Computed values

Calculations on CI3F3Si (space group C2/m) (1.5 GPa) with DFT-LDA yield a computed band gap of 2.56 eV.
With HSE06 hybrid DFT, we obtain for hcp Ru (under uniaxial strain of -0.75% in the [11-20] direction) a computed band gap of 0.00 eV. Measurements on unstrained Ru (P63/mmc) find a band gap of 0 eV (a metal, no gap).
Calculations on Sc3C (scandium carbide) (space group R-3c) with mBEEF (remark: doubtful: it includes the strain energy of another functional's geometry) yield a formation energy of -0.32 eV per atom.
With DFT-LDA, we obtain for MoFeIrGe (space group F-43m) (remark: not the ground state) a net magnetic moment of 0.47 μB per atom.
Calculations on Hg3Zn2Te5 (space group Cm) with PET-OMat-S (machine-learned potential) yield a lowest optical phonon at the zone centre (negative if imaginary) of 23.80 cm⁻¹.
Calculations on Pd3PtNi6 intermetallic (space group Cm) (ordered, space group Cm, 41% unlike pairs) with DFT (PBEsol) yield a density of states within about 0.4 eV of the Fermi level of 1.475 states/eV per atom, a spin polarisation near the Fermi level of -56.58 %, a largest spin moment on one atom of 0.797 μB and an energy relative to the Pm order with 54% unlike pairs of -11.53 meV/atom.
With r2SCAN meta-GGA, we obtain for Au3Ga2 (space group P-3m1) a volume of 18.8 Å³ per atom.
With r2SCAN+rVV10, we obtain for beta-PbO (4 GPa) a longest distance from Pb to its first shell of neighbours of 2.452 Å and a change in volume of -9.595 %.
With r2SCAN meta-GGA, we obtain for Ti2Pb (space group Cmcm) a density of states within about 0.2 eV of the Fermi level of 1.160 states/eV per atom.
Calculations on ordered LuTa0.5Nb0.5O4 (space group P2) with DFT (PBEsol) yield a computed band gap of 3.57 eV.
Calculations on FeIrNi6 intermetallic (space group P4/mmm) with r2SCAN meta-GGA (remark: doubtful) yield a shear modulus (Hill average) of 93.24 GPa, a Young's modulus (Hill average) of 245.6 GPa, an elastic constant C11 of 373.0 GPa, an elastic constant C12 of 121.2 GPa, an elastic constant C13 of 182.4 GPa and an elastic constant C33 of 298.0 GPa.
With PBE0, we obtain for CuSiSbS (space group R3m) an onset of strong absorption (10 per μm) of 2.874 eV, a reflectance at 589 nm of 28.58 %, a refractive index at 589 nm of 3.298, an extinction coefficient at 589 nm of 0.000, a refractive index at 193 nm of 2.017 and an extinction coefficient at 193 nm of 1.866.
Calculations on ordered Si0.5Sn0.5 (space group P3m1) with r2SCANh yield a computed smallest direct gap of 0.945 eV.
With DFT (PBEsol), we obtain for SrRh2Se6 (strontium rhodium selenide) (space group P-31m) a volume of 22.8 Å³ per atom.
With DFT (PBEsol), we obtain for La4ZrN5 (lanthanum zirconium nitride) (space group I4/m) (remark: without LO-TO splitting) a highest zone-center phonon frequency of 452 cm⁻¹.
Calculations on GeSi4C (space group Imm2) (under uniaxial strain of +0.8% in the [010] direction) with r2SCAN meta-GGA yield a computed band gap of 0.00 eV.
With DFT (PBEsol), we obtain for GdAu2Mg intermetallic (space group Fm-3m) a volume of 20.4 Å³ per atom.
Calculations on AgCuS (space group Cmcm) (-3% biaxial strain in the (001) plane) with SevenNet-0 (machine-learned potential) yield an energy relative to the unstrained cell of 15.08 meV/atom and a mean in-plane stress, positive in tension of -4.244 GPa.
With DFT (PBEsol), we obtain for Ta3Nb4Fe intermetallic (space group P4/mmm) (magnetic moments reversed on every other (001) plane) a net magnetic moment of 0.00 μB per atom.
With PET-OMat-S (machine-learned potential), we obtain for U2RhCd8 (space group P4/mmm) a volume of 23.8 Å³ per atom.
Calculations on La2FeO4 (lanthanum iron oxide) (space group I4/mmm) with PBEsol+DMFT yield a largest lasting moment of a d shell in the paramagnet of 3.589 μB and a largest instantaneous moment of a d shell of 3.658 μB.
With rVV10, we obtain for Ti4AlSnC2 (space group P-6m2) (on the lattice of Ti4AlGeC2) a density of states within about 0.2 eV of the Fermi level of 0.348 states/eV per atom.
With HSE06+D3, we obtain for Hf4SnS3Se7 (space group P3m1) (+1.6% uniaxial strain along [1-100]) a lattice constant a of 3.753 Å, a lattice constant c of 31.22 Å, a density of 6.522 g/cm³, a mean distance to the nearest neighbour of 2.617 Å, a shortest distance from S to its first shell of neighbours of 2.542 Å and a longest distance from S to its first shell of neighbours of 2.605 Å.
Calculations on C2H6Cl5TaTe (space group Cmc2_1) (4 GPa) with rVV10 (remark: without LO-TO splitting) yield a highest zone-center phonon frequency of 3128 cm⁻¹.
Calculations on Cu7AgIn intermetallic (space group Imm2) with BLYP yield a density of states within about 0.2 eV of the Fermi level of 0.292 states/eV per atom.
With DFT (PBEsol), we obtain for ordered Hf0.75Ti0.25Fe2 (space group R3m) ((10-10) biaxial strain, ε_∥ = +1.5%, ε_⊥ = 0) (remark: doubtful) a density of states within about 0.4 eV of the Fermi level of 0.919 states/eV per atom, a spin polarisation near the Fermi level of -10.87 %, a largest spin moment on one atom of 1.844 μB, an energy relative to the unstrained cell of 7.660 meV/atom and a mean in-plane stress, positive in tension of 5.975 GPa.
Calculations on a sheet of WMoO6 (-0.8% biaxial strain in its plane) with HSE06 hybrid DFT (remark: doubtful) yield an electron affinity of 6.63 eV.
Calculations on ZrVSi2O7 (space group C2) (non-spin-polarized) with DFT (PBEsol) yield a volume of 11.3 Å³ per atom.
Calculations on C9F5N (space group P-1) with HSE06+D3 yield a computed smallest direct gap of 3.832 eV.
With HSE06 hybrid DFT, we obtain for palmierite-type Sr3V2O8 ((0001) plane strained biaxially by -1.5%) (remark: doubtful) a hole mass (harmonic mean over directions) of 1.926 m_e.
With DFT (PBEsol), we obtain for Sc2FeTl4Sn2 intermetallic (space group I4/mmm) (remark: doubtful: the cell is unstable against strain in DFT) an elastic constant C11 of 93.36 GPa, an elastic constant C12 of 32.21 GPa, an elastic constant C13 of 44.48 GPa, an elastic constant C33 of 109.4 GPa and an elastic constant C44 of -26.26 GPa.
With DFT (PBEsol), we obtain for BaCuTeO6 (space group P-31m) a formation energy of -1.14 eV per atom.